First-principles data

According to r2SCAN, the (100) face of SrSnP (No. 129) (4.3 Å thick film) has a mean density of states in a window of roughly ±0.2 eV centred on E_F of 0.311 states/eV per atom.
At the PBE level, Ga2Al3As4Sb (No. 160) shows a mean atomic volume of 24.8 Å3/atom.
According to PBE0@PBE, the (11-20) face of hexagonal CdTe (11.7 Å thick film) has an ionization energy of 6.19 eV. Experimentally, CdTe (phase not stated) has an ionisation energy of 5.78 eV (p-type, quoted as hole affinity).
According to PBE, B20 MnGe has a lattice parameter a of 4.759 Å, a theoretical density of 7.864 g cm⁻³, a mean nearest-neighbour distance of 2.421 Å and a shortest nearest-neighbor distance of 2.421 Å. As measured, it has a = 4.769 Å (B20 cubic, 10 K, neutron powder diffraction).
At the PBE level, a gallium dopant on a germanium site (Ga(Ge)) (site 2 of 4) in Ge3C (No. 115) (16.7% Ga doping) shows a mean density of states in a window of roughly ±0.4 eV centred on E_F of 0.141 states/eV per atom.
At the GFN1-xTB (tight binding) level, AlGaP2 (P-4m2) shows a mean atomic volume of 21.9 Å3/atom.
According to PBE, Mn3Co3As2P (No. 174) has a computed bandgap of 0.00 eV.
At the PBE+D3(BJ) level, a sheet of WMoS2Se2 (Pm) (2 layers) shows a cleavage energy of 0.56 J/m^2.
According to WC, a tin dopant on a gallium site (Sn(Ga)) (site 1 of 6) in Ga6P2As3Sb (No. 156) (1-in-18 replacement) has a computed occupied-unoccupied gap of 0.000 eV.
At the PBE+D3(BJ) level, ordered SnS1.75Se0.25 (No. 156) shows a lattice parameter a of 3.688 Å and a cell parameter along the c axis of 23.30 Å.
According to vdW-DF, the (11-20) face of NaYF4 (No. 166) (7.7 Å thick film) has an electron affinity of 1.50 eV.
According to r2SCAN, Mg2Cd6S3Se5 (No. 8) (remark: doubtful: it includes the strain energy of another functional's geometry) has a heat of formation of -0.95 eV/atom.